Computed values

compound & symmetry & case & experiment & functional & remark & result \\
\hline
Mg2HfZrN4 & P2/m, No. 10 & biaxial ε_∥ = +1%, (001) plane & - & DFT (PBEsol) & - & hole mass (harmonic mean over directions) 0.469 m_e; energy relative to the unstrained cell 3.095 meV/atom; mean in-plane stress, positive in tension 4.345 GPa \\
WRu8 & I4/mmm & - & - & DFT (PBEsol) & - & density of states within about 0.2 eV of the Fermi level 1.062 states/eV per atom; shear modulus (Hill average) 182.1 GPa; Young's modulus (Hill average) 463.4 GPa; elastic constant C11 622.5 GPa; elastic constant C12 134.6 GPa; elastic constant C13 259.9 GPa \\
Mn3Ge & P6_3/mmc, No. 194 & +2.4% [1-100] uniaxial strain & Mn3Ge (P63/mmc): ordered moment 2.2 μB (for Mn, give or take 0.1, at 10 K, by polarised neutron diffraction, on a single crystal) & DFT (r2SCAN) & - & density of states within about 0.2 eV of the Fermi level 0.739 states/eV per atom; spin polarisation near the Fermi level -19.53 %; largest spin moment on one atom 2.261 μB \\
Cr3Ni2 & P4/mmm, No. 123 & - & - & DFT (PBEsol) & doubtful & density 8.004 g/cm³; mean distance to the nearest neighbour 2.442 Å; lattice constant a 2.876 Å; lattice constant c 13.71 Å; mean distance from the Cr site to its first shell of neighbours 2.606 Å \\
BaLa4Y4 & I4/mmm, No. 139 & - & - & PET-OMat-S (machine-learned potential) & - & volume 36.9 Å³ per atom \\
NbIr & P4/mmm & -1% uniaxial strain along [001] & - & DFT (r2SCAN) & - & mean transverse strain 0.328 % \\
Cr2NiAg & P4/mmm, No. 123 & in the Cr2NiCu lattice & - & PBEsol+DMFT & - & largest lasting moment of a d shell in the paramagnet 0.607 μB; largest instantaneous moment of a d shell 2.129 μB; mass enhancement of the quasiparticles 1.577 \\
SrPb3Po4 & Pm-3m & - & - & DFT (r2SCAN) & - & calculated band gap 0.78 eV \\
C7H5NO5 & P-1, No. 2 & - & - & r²SCAN+D3(BJ) & - & mean electron effective mass 3.50 electron masses \\
Ta4ReS10 & Cm, No. 8 & - & - & r²SCAN+rVV10 & - & density of states within about 0.4 eV of the Fermi level 0.382 states/eV per atom \\
Ti3S2Te4 & P3m1 & - & - & vdW-DF-cx & - & calculated band gap 0.00 eV \\
CuAgN2C2O2 & P-1, No. 2 & ordered P-1 structure with 0% unlike-atom pairs & - & MACE-MPA-0 (machine-learned potential) & doubtful: it includes the strain energy of another functional's geometry & formation energy 0.31 eV per atom \\